PdSeO3 in P21/m
functional: optB88-vdW
calculated Eg: 0.97 eV
lab value: PdSeO3 (P21/m): optical gap = 2.71 eV (nanostructure, 2 layers, UV-vis absorption)

hafnium ruthenium phosphide (HfRuP) in P31m, neutral O interstitial (O_i), simulation box of 27 atoms
functional: DFT-PBEsol
D(E) averaged from about 0.4 eV below to about 0.4 eV above EF: 0.444 states/eV per atom

magnesium sulfide (MgS) in P3m1, neutral Mg vacancy (V_Mg) (site 6 of 8), simulation box of 64 atoms
functional: optB86b-vdW
net μ_spin per cell: 2 μB
largest single-site spin moment (m_max): 0.349 μB

ordered Ge0.375Si0.625 in R3m, neutral Si-on-Ge antisite defect (Si_Ge) (site 1 of 3), in the germanium-rich limit, using a cell of 32 atoms
functional: SevenNet-l3i5 (machine-learned potential)
energy of formation: -0.06 eV

InGaSe2 in Pm, Zn substituting for Ga (site 3 of 4), 1 in 8
functional: PBE+D3(BJ)
unit-cell parameter a: 8.341 Å
unit-cell parameter b: 3.910 Å
c-axis lattice parameter: 13.58 Å
mean dopant–neighbour distance over the 4 closest atoms: 2.502 Å
relative change in volume per atom: -0.884 %

Si2CGe in I-42d, (110) surface, 3.5 Å film
functional: SevenNet-0 (machine-learned potential)
surface energy: 0.74 J/m2

Ga-Hg compound GaHg in P213
functional: DFT-PBE
unit-cell parameter a: 5.709 Å
density: 9.652 g/cm3
mean NN distance: 2.975 Å
min. internuclear distance: 2.975 Å

aluminum indium oxide (AlInO3) in P63/mmc, (10-10) slab, 11.3 Å thick film
functional: DFT-PBEsol
electron affinity χ: 4.29 eV